Calculated properties

Cu4Zn3 (C2/m) | DFT (PBEsol) | volume 12.2 Å³ per atom
Zr$_{3}$Nb$_{3}$Pt$_{2}$ (R32, rhombohedral) | DFT (PBEsol) | volume 18.1 Å³ per atom
W$_{4}$C$_{3}$ (R-3m, rhombohedral) | DFT (PBEsol) | volume 11.1 Å³ per atom
Fe$_{2}$Al (I4/mmm, tetragonal) | r2SCAN meta-GGA | volume 12.4 Å³ per atom
SrGeF$_{6}$ (R-3m, rhombohedral) | PET-MAD-S 1.6 (machine-learned potential) | volume 12.4 Å³ per atom
LaRuNiGa$_{2}$ (P4/nmm, tetragonal) | r2SCAN meta-GGA | volume 18.2 Å³ per atom
Cs$_{4}$PdPtTe$_{4}$ (C2/m, monoclinic) | HSE06 hybrid DFT | volume 38.9 Å³ per atom
BaInAs (Pnma, orthorhombic) | PET-OMat-S (machine-learned potential) | volume 33.2 Å³ per atom
rock-salt HgTe (Fm-3m) | MS2 | volume 26.9 Å³ per atom; vs measured: HgTe (F-43m): volume = 34.01 Å³/atom (diffraction)
Al$_{2}$B$_{4}$As$_{3}$PSb$_{2}$ (Cm, monoclinic) | HSE06 hybrid DFT | volume 17.7 Å³ per atom
Rb2ScAgF6 (R-3) | r2SCAN meta-GGA | volume 17.1 Å³ per atom
NaCaTlSn (F-43m, cubic) | DFT (PBEsol) | volume 26.9 Å³ per atom
Ba$_{3}$MnN$_{3}$ (P6$_{3}$/m, hexagonal) | DFT (PBEsol) | volume 21.7 Å³ per atom
La$_{8}$Al$_{2}$Sb$_{2}$SeS$_{3}$ (C2/m, monoclinic) | HSE06 hybrid DFT | volume 29.8 Å³ per atom
Cu2Ge (P4/nmm) | DFT (PBEsol) | volume 13.5 Å³ per atom
Pb3SnSe4 (P4/mmm) | r2SCAN meta-GGA | volume 29.0 Å³ per atom